DFT results

## B20 NiSi (P213), +2.4% uniaxial strain along [001]
HSE06 results
remark: without LO-TO splitting
ω_max(Γ): 392 1/cm
measured: NiSi (Pnma): highest zone-centre phonon = 398 cm⁻¹ (film, Raman scattering at room temperature)

## TlSiS3 (P-31m), +0.5% isotropic strain within the (0001) plane
HSE06+D3(BJ) results
calculated lowest direct bandgap: 1.776 eV
strain energy per atom: 0.486 meV/atom
average in-plane stress (tensile positive): 0.725 GPa

## Mg6HgO7 (Immm)
GGA-PBEsol results
lowest zone-center optical phonon frequency (negative if imaginary): -98.03 1/cm
⟨ε∞⟩: 4.214
static refractive index n(0) averaged over directions: 2.053

## MnCo2Pb3 (Cmmm), in the unit cell of MnCo2Sn3
r²SCAN results
lowest zone-center optical phonon frequency (negative if imaginary): 65.15 1/cm

## IrAgCu2Al4 (Cmm2)
PET-OMat-S (machine-learned potential) results
isotropic shear modulus μ (Hill approximation): 27.76 GPa
aggregate Young's modulus Y (VRH): 77.88 GPa
Hill-averaged Poisson ratio: 0.403
longitudinal wave velocity of the polycrystalline aggregate: 4.688 km s⁻¹
polycrystalline transverse sound velocity: 1.891 km s⁻¹
θD from elastic constants: 262.6 K

## Lu2ZnTiO6 (R-3), on the lattice of La2ZnTiO6
GGA-PBEsol results
static dielectric constant κ: 41.8

## AgPd (P4/mmm), superlattice period 3 + 3
r²SCAN results
resistivity ρ at 300 K: 9.0 uOhm cm

## Y6PO12 (R-3)
LDA results
heat of formation: -3.52 eV/atom

## Pb4MgS5 (R-3m), at 0.5 GPa
AK13 results
calculated lowest direct bandgap: 1.937 eV

## Pb7S5Se2 (R-3m)
HSE06 results
heat of formation: -0.58 eV/atom

## Al2NP (Pmn2_1)
LDA results
volume per atom: 14.3 A^3/atom

## RuPtNiAl3 (P4mm)
LDA results
volume per atom: 12.8 A^3/atom

## Ca2WO5 (C2/c)
HSE06 results
me*: 0.97 mₑ

## NaAlS2 (I-4m2)
HSE06 results
calculated bandgap energy: 3.53 eV

## BaLa2ZrO6 (R3)
SevenNet-l3i5 (machine-learned potential) results
C44: 32.45 GPa
Hill-averaged Poisson ratio: 0.337
longitudinal wave velocity of the polycrystalline aggregate: 5.115 km s⁻¹
polycrystalline transverse sound velocity: 2.538 km s⁻¹
θD from elastic constants: 326.9 K

## TaVNi6 (Cmmm)
HSE06 results
B0: 240 GPa